Calculated properties

When In5GaTeSe5 (Cm) is calculated with PET-MAD-S 1.6+D3(BJ) (machine-learned potential), the V/N is 30 Å³ per atom.
We ran GGA-PBEsol on GdF3 (Pnma) and found that its V/N is 12 Å³ per atom.
When Cs3NaTe4 (Immm) is calculated with GGA-PBEsol, the V/N is 47 Å³ per atom.
When TiPt3CuAg (Pm) is calculated with GGA-PBEsol, the V/N is 15 Å³ per atom.
When SbSeCl (C2/m) is calculated with r2SCAN+D3(BJ), the V/N is 28 Å³ per atom.
We ran r²SCAN on ZrBi (P4/nmm) and found that its V/N is 26 Å³ per atom. In the lab, ZrBi (Cmcm) shows a volume of 24.80 Å³/atom (293 K, diffraction).
We ran SOGGA on hexagonal Pd2Ge and found that its V/N is 15 Å³ per atom.
When HfTa (Pm-3m) is calculated with HSE06, the V/N is 20 Å³ per atom.
We ran r²SCAN on AuAg2In (I4/mmm) and found that its V/N is 18 Å³ per atom.
When Rh8FeCo (Cmmm) is calculated with MACE-MPA-0 (machine-learned potential), the V/N is 14 Å³ per atom.
We ran r²SCAN on TaAg3Pt (Cm) and found that its V/N is 17 Å³ per atom.
We ran r²SCAN on Ba8AuIn2 (C2/m) and found that its V/N is 45 Å³ per atom.
We ran HSE06 on BaSr3Cu4O6 (P1) and found that its V/N is 19 Å³ per atom.
We ran GGA-PBEsol on Gd2AgZn (P4/mmm) and found that its V/N is 23 Å³ per atom.
We ran SevenNet-l3i5 (machine-learned potential) on TiNi5 (F-43m) and found that its V/N is 12 Å³ per atom.
We ran TM on Hf3TiV2Si4Ge2 (Pmm2) (remark: doubtful: the cell isn't fully relaxed) and found that its V/N is 15 Å³ per atom.
We ran PET-OMat-S (machine-learned potential) on Hf6Ga2N (Fm-3m) and found that its V/N is 19 Å³ per atom.
We ran HSE06 on niobium (Fd-3m) and found that its V/N is 19 Å³ per atom. Measurements on Nb (Im-3m) find a volume of 17.98 Å³/atom (diffraction).
When NaCu3ZrTe2S2 (Cmm2) is calculated with GGA-PBEsol, the V/N is 23 Å³ per atom.
When Sc3BiSe4TeS (Cm) is calculated with rev-vdW-DF2, the V/N is 26 Å³ per atom.
When Cs2IBr3F2 (I4mm) is calculated with r2SCAN+rVV10, the V/N is 34 Å³ per atom.
We ran HSE06 on RbNa2P (Pmmn) and found that its V/N is 30 Å³ per atom.
When Cs2TaVCl12 (P2/m) is calculated with HSE06, the V/N is 35 Å³ per atom.
When 2H-gold is calculated with r²SCAN, the V/N is 18 Å³ per atom. In the lab, it shows a volume of 17.77 Å³/atom (diffraction).
When NiAlPb (F-43m) is calculated with PET-OMat-S (machine-learned potential), the V/N is 19 Å³ per atom.
We ran PET-OMat-S+D3(BJ) (machine-learned potential) on SrH2S2 (P-3m1) and found that its V/N is 21 Å³ per atom.
When In2CS (P-4m2) is calculated with LDA, the V/N is 20 Å³ per atom.
When NaIBr2 (P6_3/mmc) is calculated with PET-OMat-S (machine-learned potential), the V/N is 40 Å³ per atom.
When K4TlInCl6 (C2/m) is calculated with N12-SX, the V/N is 32 Å³ per atom.
When TaV2N (C2/m) is calculated with GGA-PBEsol, the V/N is 12 Å³ per atom.
When Ca2SF2 (I4/mmm) is calculated with HSE06, the V/N is 17 Å³ per atom.
We ran r²SCAN on Zr4C2AsSe (P-6m2) and found that its V/N is 16 Å³ per atom.